{"formula": "AlGa₅N₅P", "sg": "R3", "case": "silicon at the gallium position (Si(Ga)) (site 2 of 3), 1 in 10", "xc": "PBEsol", "substitution energy E_sub [eV]": 0.34}
{"formula": "ZnBa₂TeO₆", "sg": "Fm-3m", "experiment": "ZnBa2TeO6 (12-layer polytype, R-3m): bulk modulus 108 GPa (powder, synchrotron X-ray diffraction in a diamond anvil cell with neon)", "xc": "PBE", "bulk modulus B_0 [GPa]": 108}
{"formula": "rock-salt hafnium monocarbide", "sg": "Fm-3m", "case": "sulfur at the carbon position (S(C)), 1 in 27", "xc": "PET-OMAD-S (machine-learned potential)", "substitution energy E_sub [eV]": -1.26}
{"formula": "InGaNAs", "sg": "R3m", "case": "(11-20) surface, 7.6 Å film", "xc": "LDA", "ionisation energy [eV]": 5.18}
{"formula": "Co3Se4", "case": "(001) film, about 11 Å thick, with Te for the outermost Se", "xc": "r2SCAN", "mean density of states in a window of roughly ±0.2 eV centred on E_F [states/eV per atom]": 0.813}
{"formula": "NiCo₂Ir", "sg": "P3m1", "xc": "LDA (VWN)", "mean density of states in a window of roughly ±0.4 eV centred on E_F [states/eV per atom]": 1.284, "spin polarisation of the electronic states near the Fermi level [%]": -22.80, "largest atomic spin magnetic moment [μ_B]": 1.730}
{"formula": "(100)-oriented Ga₃CaSi surface", "sg": "I4mm", "case": "6.8 Å film", "xc": "PBE+D3", "remark": "doubtful: it includes the strain energy of another functional's geometry", "specific surface energy [J/m^2]": 0.75}
{"formula": "Fe3CoPdNi", "sg": "Amm2", "case": "(010) surface, 3.6 Å film", "xc": "EAM (force field)", "specific surface energy [J/m^2]": 1.74}
{"formula": "Mg", "sg": "R-3m", "case": "(0001) surface, 5.2 Å film", "experiment": "Mg (P63/mmc): mean surface energy 0.79 J/m²", "xc": "PET-OMAD-S (machine-learned potential)", "specific surface energy [J/m^2]": 0.60}
{"formula": "(100)-oriented PdTiSi₂ surface", "sg": "Pmn2₁", "case": "3.9 Å film", "xc": "PET-OMAD-S (machine-learned potential)", "specific surface energy [J/m^2]": 1.45}
{"formula": "CoSe (cobalt(II) selenide)", "sg": "P4/nmm", "experiment": "CoSe (P63/mmc): volume 15.12 Å³/atom (diffraction)", "xc": "PBE+D3(BJ)", "volume [Å³ per atom]": 16.9}
{"formula": "1T-HfS2", "sg": "P-3m1", "case": "sheet, 3 layers", "xc": "PBE+D3(BJ)", "E_vac − E_CBM [eV]": 5.23}